Computed values

| Crystal | Symmetry | System | Functional | Remark | Calculated band gap E$_{g}$ [eV] | experimental value |
|---|---|---|---|---|---|---|
| ScNbO4 | P-4m2 | - | r²SCAN | - | 2.24 | ScNbO4 (monoclinic wolframite-type, P2/c): band gap 4.8 eV (powder, UV-vis diffuse reflectance) |
| orthorhombic RuNi$_{2}$Cu | Cmmm | - | DFT-LDA | - | 0.00 | - |
| zinc-blende ZnSe | F$\bar{4}$3m | - | HSE06@PBE | - | 2.34 | band gap 2.82 eV (zincblende, 0 K) |
| cubic ordered Sn$_{0.5}$Si$_{0.5}$O$_{2}$ | F$\bar{4}$3m | - | B3LYP | - | 4.85 | - |
| monoclinic NbW$_{6}$ | C2/m | +3% equibiaxial strain in (001), other strain components zero | WC | - | 0.00 | - |
| InBN2 | Pmma | - | HSE06@PBE | - | 1.40 | - |
| WMoSe2Te2 | P3m1 | -1.6% uniaxial strain along [1-100] | GLLB-SC | - | 0.73 | - |
| tetragonal GeIn$_{2}$S$_{2}$Te$_{2}$ | I$\bar{4}$m2 | - | HSE | - | 0.00 | - |
| monoclinic ordered Ge$_{0.75}$Si$_{0.25}$O$_{2}$ | C2/m | -2.4% [001] uniaxial strain | GGA-PBEsol | - | 2.23 | - |
| wurtzite CdSe | - | - | HSE06@PBE | - | 1.37 | band gap 1.74 eV (α, 298 K) |
| hexagonal K$_{3}$Cl$_{2}$I | P$\bar{6}$m2 | - | HSE06@PBE | - | 4.45 | - |
| tetragonal LiFeF$_{4}$ | I4$_{1}$/amd | - | GGA-PBEsol | not the ground state | 0.88 | - |